First-principles data

[LC-ωPBE] SiBi4Te7 (P-3m1), +0.75% biaxial strain in the (0001) plane: computed band gap = 4.6 eV
[HSE06] ZrAuIn (F-43m): computed band gap = 0.7 eV
[r2SCAN] Hf2ZrSiSe8 (#111): computed band gap = 0.6 eV
[r2SCAN] AuCo2Sn2 (Pmma): computed band gap = 0.0 eV
[HSE06] AlPS2Se2 (P1): computed band gap = 2.8 eV
[r2SCAN+rVV10] Y2Ag2Ga3 (#12): computed band gap = 0.0 eV
[HSE06] Rb2SrCdSb2 (#115), in the Rb2SrCdAs2 lattice: computed band gap = 1.5 eV
[HSE06] Zn3S2Se (#186), at p = 2 GPa: computed band gap = 2.9 eV
[HSE06+D3] Ga2Te5 (#36), uniaxially strained by +1.6% along [100]: computed band gap = 1.2 eV; vs measured: Ga2Te5 (I4/m): smallest direct gap = 1.36 eV (film, optical absorption corrected for scattering)
[r2SCAN] Ca3Ag2Ga (#123), +1% (100) biaxial strain: computed band gap = 0.0 eV
[TASK] BaZrN2 (P4/nmm): computed band gap = 1.9 eV; vs measured: band gap = 1.97 eV (polycrystal, optical absorption edge)
[HSE06] Pb3SiO5 (#140): computed band gap = 2.7 eV